omeiite (OsAs2) (Pnnm) by DFT-PBEsol → lattice constant b 6.188 Å, lattice constant c 3.008 Å [expt.: a = 5.406, b = 6.175, c = 2.994 Å (298 K, diffraction, on the paper's own axes)]
Ge₂Na₂S₆Zn (#9), based on the r2SCAN crystal structure by G0W0@HSE06 → theoretical band gap 4.4 eV [expt.: band gap = 3.25 eV]
Co₂FeGa (#225) by DFT-HSE06 → energy of formation -0.3 eV per atom [expt.: formation enthalpy = -103 kJ/mol (give or take 0.027, at 298 K, by direct synthesis calorimetry)]
fcc gold by SCAN → volume 17 Å³ per atom [expt.: volume = 16.88 Å³/atom (293 K, diffraction)]
Ba₄Cl₂Ge₃S₉ (#173) by DFT-HSE06 → theoretical least direct gap 3.93 eV [expt.: band gap = 2.91 eV (hexagonal)]
B₂Co₃Y (#191) by optB86b-vdW → longitudinal speed of sound 7.22 km/s, transverse speed of sound 4.16 km/s, Debye temperature 622 K [expt.: Debye temperature = 573 K (calorimetric, specific heat)]
tantalum nickel sulfide (Ta₂NiS₅) (#63) by DFT-PBEsol → volume 20 Å³ per atom
Heusler Cu₂InMn by vdW-DF-cx → energy of formation 0.1 eV per atom
C15 Cr₂Nb by DFT (LDA) → net moment 0.0 μB per atom
CInZr₂ MAX phase by optB86b-vdW → isotropic shear modulus 86.0 GPa, isotropic Young's modulus 210 GPa, isotropic Poisson's ratio 0.220, elastic constant C11 259 GPa, elastic constant C12 66.2 GPa, elastic constant C13 63.2 GPa
Mo2BC (Cmcm) by BEEF-vdW → longitudinal speed of sound 8.11 km/s, transverse speed of sound 4.67 km/s, Debye temperature 705 K [expt.: Debye temperature = 529 K (orthorhombic, polycrystal, calorimetric, computed per mole of Mo atoms, not per all atoms)]
Ba2TiO4 (P21/c) by r2SCAN+rVV10 → cohesive energy 6.31 eV per atom
L12 Fe₃Pt (#221) by LAK → energy of formation -0.2 eV per atom
antimonselite (diantimony triselenide) by vdW-DF3-opt2 → lattice constant a 11.856 Å, lattice constant b 4.022 Å, lattice constant c 11.460 Å [expt.: a = 11.775, b = 3.975, c = 11.626 Å (orthorhombic, 300 K, Pnma setting, powder XRD, on the paper's own axes)]
orthorhombic dibarium silicate (#62), based on the r2SCAN crystal structure by G0W0@PBE → theoretical band gap 7.2 eV
tungsten(VI) oxytetrafluoride (WOF₄) (#2) by DFT-HSE06 (remark: it relaxed far from the starting structure) → energy of formation -2.6 eV per atom [expt.: WOF4 (monoclinic, C2/m): formation enthalpy = -1394.5 kJ/mol (298 K)]
β-AgI (P63mc) by DFT (LDA) → energy of formation -0.1 eV per atom [expt.: formation enthalpy = -62 kJ/mol (at 298 K, from a thermochemical table)]
P₂S₈Zn₃ (#118) by DFT-PBE → volume 22 Å³ per atom [expt.: volume = 21.31 Å³/atom (diffraction)]
CoGe₃La (#107) by HSEsol → net moment 0.0 μB per atom
brucite Mg(OH)2 (P-3m1) by r2SCAN0 → elastic constant C33 63.0 GPa, elastic constant C44 28.3 GPa, elastic constant C66 64.2 GPa [expt.: C33 = 46.3 GPa (brucite, trigonal, single crystal, 300 K, Brillouin scattering), C44 = 21.7 GPa (brucite, trigonal, single crystal, 300 K, Brillouin scattering)]
bismuth manganese trioxide (BiMnO₃) (#15) by BLYP (remark: of the electrons alone, at long wavelengths) → refractive index 2.95, birefringence 0.199
CdGeLi₂S₄ (#31), based on the r2SCAN crystal structure by QSGW with the vertex → theoretical band gap 4.3 eV [expt.: band gap = 3.1 eV (powder, diffuse reflectance)]
AlBO₄Pb (#62) by DFT-HSE06 → volume 12 Å³ per atom [expt.: volume = 11.33 Å³/atom (diffraction)]
GaS₉SbSm₄ (#41) by r2SCAN-L (remark: 4f levels left out) → theoretical band gap 2.4 eV [expt.: band gap = 2.23 eV (orthorhombic)]
zinc-blende ZnS (#216) by rVV10 → energy of formation -0.9 eV per atom [expt.: formation enthalpy = -49.2 kcal/mol (zinc blende, 298 K)]
CsO₈Te₃Y (#148), based on the r2SCAN crystal structure by r2SCANh → theoretical least direct gap 4.62 eV
Cd₂Sb₂Sr (#164), geometry optimized at the r²SCAN+rVV10 level by HISS → theoretical least direct gap 0.90 eV
spherocobaltite (cobaltous carbonate) by AM05 → net moment 0.6 μB per atom
LuN (Fm-3m) by RPBE → lattice constant a 4.802 Å [expt.: a = 4.765 Å (295 K, powder X-ray diffraction)]
rock-salt BaSe (Fm-3m) by revPBE+D3 → lattice constant a 6.573 Å [expt.: a = 6.6 Å]
B2 PtSc (#221) by BLYP → lattice constant a 3.349 Å [expt.: a = 3.268 Å]
chalcopyrite ZnGeP2 (I-42d) by r2SCAN0 → highest phonon at Γ with LO-TO splitting 424 cm⁻¹